First-principles data

PtPdSi2 (Pmn21)
functional: PET-OMat-S (machine-learned potential)
volume per atom: 15 Å^3/atom

Hf2Nb4B2C3 (No. 5)
functional: PBE
density: 9.053 g/cm3
nearest-neighbor distance averaged over all atoms: 2.209 Å
lattice parameter along the a axis: 5.660 Å
b-axis lattice constant: 9.669 Å
lattice constant c: 5.605 Å
∠(a, c) of the conventional cell: 109.9 deg

CoNi2Si6 (No. 139), (100)-oriented surface, 5.7 Å film
functional: PBEsol
nearest-neighbor distance averaged over all atoms: 2.297 Å
film thickness (nucleus to nucleus): 3.897 Å
shortest interatomic distance: 2.262 Å

BaSrHf2Se12, sheet
functional: PBE
formation energy per atom: -0.9 eV/atom

KBe2BO3F2 (R32), neutral K vacancy, 36-atom cell
functional: HSE06
calculated widest gap in the density of states around E_F: 8.065 eV
calculated occupied-unoccupied gap: 0.000 eV
net μ_spin per cell: 1 Bohr magnetons
largest local spin magnetic moment μ_spin: 0.139 Bohr magnetons
lab value: undoped KBe2BO3F2 (R32): optical gap = 8.43 eV (UV absorption edge)

Ca2Be4As3P (No. 1), point defect Te(As) (site 2 of 3), 1 in 15
functional: r2SCAN
remark: doubtful
energy of substitution: 1.2 eV

Sc2Te3 (R-3m), sheet, 3 layers
functional: LDA
E_vac − E_VBM: 5.2 eV

InLiO (P4/mmm)
functional: PBE
DOS within ~0.4 eV of E_F: 0.160 states/eV per atom

CdSnSb2, (11-20) slab, about 7 Å thick (on the ordered crystal's own axes), with P for the outermost Sb
functional: PBE
remark: doubtful: the k-mesh, or the interpolation on it, may be too coarse
DOS within ~0.2 eV of E_F: 0.482 states/eV per atom

Ba2Fe4P3Br3 (Amm2)
functional: r2SCAN
net magnetic moment μ: 1.0 μB per atom

ScAlN2 (No. 166), (11-20)-oriented surface, 9.1 Å film
functional: PBEsol
E_vac − E_VBM: 3.8 eV

rock-salt BaS
functional: PBE+D3(BJ)
remark: doubtful: it includes the strain energy of another functional's geometry
formation energy per atom: -2.2 eV/atom
lab value: formation enthalpy = -465 kJ/mol (293 K)

NbMoAl6 (No. 123)
functional: PBE
remark: doubtful
DOS within ~0.4 eV of E_F: 0.387 states/eV per atom

Al2In2PAs2Sb (No. 25)
functional: PBE
density: 4.489 g/cm3
nearest-neighbor distance averaged over all atoms: 2.534 Å
lattice parameter along the a axis: 4.250 Å
b-axis lattice constant: 8.503 Å
lattice constant c: 6.000 Å
average bond length from In to its 4 closest atoms: 2.678 Å

In3AlAs4 (No. 8), (010)-oriented surface, 6.3 Å film
functional: LDA
E_vac − E_VBM: 5.2 eV

PbBrI (No. 160)
functional: LDA (VWN)
calculated electronic band gap: 2.2 eV